With DFT-PBEsol, we obtain for AlGeTe$_2$ (R$\bar{3}$m) (remark: without LO-TO splitting) a highest zone-center phonon frequency of 238 cm-1. Calculations on Ta$_3$Ir$_4$Cu (Pmmm) with DFT-PBEsol (remark: without LO-TO splitting) yield a highest zone-center phonon frequency of 198 cm-1. Calculations on Sc$_2$Ag$_3$ (I4/mmm) with PET-OMat-S (machine-learned potential) (remark: without LO-TO splitting) yield a highest zone-center phonon frequency of 207 cm-1. Calculations on delta-AuSn (P6$_3$/mmc) (+2% axial strain in the [1$\bar{1}$00] direction) with DFT-PBEsol (remark: doubtful: the k-mesh, or the interpolation on it, may be too coarse; without LO-TO splitting) yield a highest zone-center phonon frequency of 164 cm-1. With DFT-r2SCAN, we obtain for NiAg$_3$In$_2$ (P$\bar{3}$m1) (remark: without LO-TO splitting) a highest zone-center phonon frequency of 158 cm-1. Calculations on Li$_3$YSc$_2$S$_3$Te$_3$ (P31m) ((10$\bar{1}$0) biaxial strain, ε = -1.6%) with DFT-r2SCAN (remark: without LO-TO splitting) yield a highest zone-center phonon frequency of 412 cm-1. Calculations on NiCd (Pnma) with DFT-r2SCAN (remark: without LO-TO splitting) yield a highest zone-center phonon frequency of 212 cm-1. Calculations on NbMo$_2$ (Fmmm) with PET-OMAD-S (machine-learned potential) (remark: without LO-TO splitting) yield a highest zone-center phonon frequency of 227 cm-1. With PET-OMAD-S (machine-learned potential), we obtain for Mg$_2$PbGePAs$_3$ (P1) (remark: without LO-TO splitting) a highest zone-center phonon frequency of 350 cm-1. With DFT-PBEsol, we obtain for InS (Pnnm) (-3% biaxial strain in the (010) plane) (remark: doubtful: it relaxed to a cell whose proportions differ from the given one's by over 8%; without LO-TO splitting) a highest zone-center phonon frequency of 309 cm-1. When unstrained InS (Pnnm) is measured, the highest zone-centre phonon is 317.6 cm⁻¹ (single crystal, 300 K, Raman scattering). Calculations on cinnabar (HgS) ((11$\bar{2}$0) biaxial strain, ε = -0.8%) with r2SCAN+D3(BJ) (remark: without LO-TO splitting) yield a highest zone-center phonon frequency of 342 cm-1. As measured, unstrained HgS (P3121) has a highest zone-centre phonon of 342 cm⁻¹ (Raman and infrared spectroscopy). Calculations on Zn$_6$SeTe$_5$ (Pmm2) with DFT-PBEsol (remark: without LO-TO splitting) yield a highest zone-center phonon frequency of 213 cm-1. With DFT-r2SCAN, we obtain for LaTaO$_4$ (I4$_1$/a) (P = 1.5 GPa) (remark: without LO-TO splitting) a highest zone-center phonon frequency of 829 cm-1. Experiment gives LaTaO4 (P21/c) at ambient pressure a highest zone-centre phonon of 832 cm⁻¹ (polycrystal, 97.5% dense, infrared reflectivity fit). With DFT-r2SCAN, we obtain for In$_4$Sn$_2$TeS (I$\bar{4}$) (using the Ga$_4$Sn$_2$TeS cell parameters) (remark: without LO-TO splitting) a highest zone-center phonon frequency of 316 cm-1. With DFT-PBEsol, we obtain for Mg3N2 (P63/mmc) (-2.25% biaxial strain in the (0001) plane, other dimensions held) (remark: without LO-TO splitting) a highest zone-center phonon frequency of 693 cm-1. With DFT-PBEsol, we obtain for LuFCl$_2$ (C2/c) (P = 8 GPa) (remark: without LO-TO splitting) a highest zone-center phonon frequency of 539 cm-1. With PET-OMAD-S+D3(BJ) (machine-learned potential), we obtain for In$_3$GaP$_3$As (Pm) (remark: without LO-TO splitting) a highest zone-center phonon frequency of 355 cm-1. With SevenNet-0 (machine-learned potential), we obtain for MoGeO2 (R-3m) (-2% uniaxial strain along [11-20]) (remark: without LO-TO splitting) a highest zone-center phonon frequency of 591 cm-1. With MACE-MPA-0 (machine-learned potential), we obtain for PdV2O6 (C2/m) (remark: without LO-TO splitting) a highest zone-center phonon frequency of 926 cm-1. With DFT-PBEsol, we obtain for BaIrPdO$_6$ (P312) ((0001) biaxial strain, ε = -0.8%) (remark: without LO-TO splitting) a highest zone-center phonon frequency of 674 cm-1. With DFT-PBEsol, we obtain for SrCaCdTeO$_6$ (Cm) (remark: without LO-TO splitting) a highest zone-center phonon frequency of 694 cm-1. With SevenNet-l3i5 (machine-learned potential), we obtain for Ti2SiGe (Cmmm) (remark: doubtful: it relaxed to a cell whose proportions differ from the given one's by over 8%; without LO-TO splitting) a highest zone-center phonon frequency of 288 cm-1. With PET-OMAD-S (machine-learned potential), we obtain for Zr$_4$W$_4$Al$_3$Ga (Amm2) (using the Zr$_4$Nb$_4$Al$_3$Ga cell parameters) (remark: without LO-TO splitting) a highest zone-center phonon frequency of 340 cm-1. Calculations on FeCo$_4$Ni (P3m1) with SevenNet-l3i5 (machine-learned potential) (remark: without LO-TO splitting) yield a highest zone-center phonon frequency of 394 cm-1.